At the DFT (r2SCAN) level, delafossite AgAlO2 [#166] (at 3 GPa) shows a length of lattice vector a of 2.861 angstrom, a c-axis length of 18.31 angstrom, a density ρ of 6.404 g/cm3, a mean nearest-neighbour (NN) spacing of 1.955 angstrom, a shortest bond length from Al to its first coordination sphere of 1.907 angstrom and a first-shell Al bond distance (max.) of 1.907 angstrom. In experiments on AgAlO2 (R-3m) at ambient pressure, a = 2.89, c = 18.27 Å.
According to DFT (r2SCAN), FeAl [Imma] (at 2 GPa) has a length of lattice vector a of 3.122 angstrom, a lattice constant b of 3.990 angstrom, a c-axis length of 8.053 angstrom, a density ρ of 5.483 g/cm3, a mean nearest-neighbour (NN) spacing of 2.466 angstrom and a shortest bond length from Fe to its first coordination sphere of 2.391 angstrom. Experimentally, FeAl (Pm-3m) at ambient pressure has a density of 5.56 g/cm³.
At the DFT (r2SCAN) level, Sr3V2O8 [R-3m] shows a length of lattice vector a of 5.609 angstrom, a c-axis length of 20.12 angstrom, a density ρ of 4.478 g/cm3, a mean nearest-neighbour (NN) spacing of 1.883 angstrom and an average bond length from V to its 4 closest atoms of 1.707 angstrom. In experiments on it, a = 5.621, c = 20.1 Å (powder X-ray diffraction).
According to DFT (r2SCAN), PtS [#131] (at 3 GPa) has a length of lattice vector a of 3.460 angstrom, a c-axis length of 6.109 angstrom, a density ρ of 10.32 g/cm3, a mean nearest-neighbour (NN) spacing of 2.308 angstrom, a shortest bond length from Pt to its first coordination sphere of 2.308 angstrom and a first-shell Pt bond distance (max.) of 2.308 angstrom. When PtS (P42/mmc) at ambient pressure is measured, the density is 10.06 g/cm³. When PtS (cooperite, P42/mmc) at ambient pressure is measured, a = 3.47, c = 6.1 Å.
According to DFT-PBEsol, CdTe [#136] has a length of lattice vector a of 7.914 angstrom, a c-axis length of 4.613 angstrom, a density ρ of 5.518 g/cm3, a mean nearest-neighbour (NN) spacing of 2.791 angstrom and an average bond length from Cd to its 4 closest atoms of 2.819 angstrom. When CdTe (cubic, F-43m) is measured, the density is 5.86 g/cm³.
At the DFT (r2SCAN) level, Hf2Ti3NbN6 [#164] shows a length of lattice vector a of 3.096 angstrom, a c-axis length of 15.09 angstrom, a density ρ of 8.980 g/cm3 and a mean nearest-neighbour (NN) spacing of 2.166 angstrom.
According to DFT (r2SCAN), hexagonal BaBr2 [P-62m] (+1.5% uniaxial strain along [1-100]) has a length of lattice vector a of 8.627 angstrom, a c-axis length of 4.861 angstrom, a density ρ of 4.775 g/cm3, a mean nearest-neighbour (NN) spacing of 3.322 angstrom, a shortest bond length from Br to its first coordination sphere of 3.227 angstrom and a first-shell Br bond distance (max.) of 3.930 angstrom. In the lab, unstrained BaBr2 (orthorhombic, Pnma) shows a density of 4.886 g/cm³.
At the DFT (r2SCAN) level, LaGe5 [Immm] shows a length of lattice vector a of 3.982 angstrom, a lattice constant b of 6.332 angstrom, a c-axis length of 10.08 angstrom, a density ρ of 6.562 g/cm3, a mean nearest-neighbour (NN) spacing of 2.687 angstrom and a shortest bond length from La to its first coordination sphere of 3.166 angstrom. Experimentally, it has a = 4.029, b = 6.307, c = 9.978 Å (single crystal, single-crystal X-ray diffraction, on the paper's own axes).